DFT results

| Crystal | Symmetry | Case | Theory | V/N [Å³ per atom] | lab value |
|---|---|---|---|---|---|
| rocksalt PbTe | Fm-3m | - | revTPSS | 34 | volume 33.90 Å³/atom (diffraction) |
| Ge3C | P-4m2 | - | PET-OMat-S (machine-learned potential) | 17 | - |
| La2YAlO6 | P4/mmm | - | DFT-PBEsol | 13 | - |
| PtCu3 | Pm-3m | - | revTPSS | 12 | - |
| Zr2Ir | I4/mcm | - | DFT-PBEsol | 20 | - |
| ZrWCu6 | Pmm2 | - | EAM (force field) | 13 | - |
| Nb3TiO8 | C2/m | -1.5% (001) biaxial strain | MACE-MPA-0 (machine-learned potential) | 12 | - |
| PbGe7 | P3m1 | - | GFN1-xTB (tight binding) | 26 | - |
| Zn5SSe3Te | Imm2 | - | Stillinger-Weber (force field) | 23 | - |
| TaNbC2 | P4/mmm | uniaxial strain ∥ [110]: +1.5% | DFT-PBEsol | 11 | - |
| CaCu5-type LaNi5 | P6/mmm | - | DFT-PBEsol | 14 | volume 14.42 Å³/atom (diffraction) |
| Hf2Nb3C2N3 | C2/m | - | DFT-PBEsol | 11 | - |
| SrYPd4C4 | F222 | - | MACE-MPA-0 (machine-learned potential) | 15 | - |
| Zn2SSe | R3m | - | Stillinger-Weber (force field) | 21 | - |
| Bi4O4Cl3Br | Amm2 | -3% (001) biaxial strain | SevenNet-0+D3(BJ) (machine-learned potential) | 19 | - |
| TaMnAl10 | P312 | - | DFT-PBEsol | 15 | - |
| GeSi5N8 | I-4 | - | PW91 | 10 | - |
| B19 TiPd | Pmma | uniaxial strain ∥ [010]: +3% | DFT-r2SCAN | 16 | unstrained TiPd (Pm-3m): volume 16.08 Å³/atom (diffraction) |
| TiO2 | P6_222 | - | GFN1-xTB (tight binding) | 17 | TiO2 (P42/mnm): volume 10.40 Å³/atom (diffraction) |
| Nb2WMoSe8 | Pmm2 | -1% (010) biaxial strain | r²SCAN+D3(BJ) | 21 | - |
| GaAlN2 | P3m1 | +2.25% (0001) biaxial strain | DFT-PBE | 12 | - |
| B2 ScRu | - | at 4 gigapascals | DFT-PBE | 16 | ScRu (Pm-3m) at ambient pressure: volume 16.43 Å³/atom (diffraction) |
| C14 Laves phase TiFe2 | P63/mmc | -2.4% biaxial strain in the (0001) plane | DFT (LDA) | 11 | unstrained TiFe2 (P63/mmc): volume 12.89 Å³/atom (diffraction) |
| In5P4As | R3m | -3% (0001) biaxial strain | GFN1-xTB (tight binding) | 26 | - |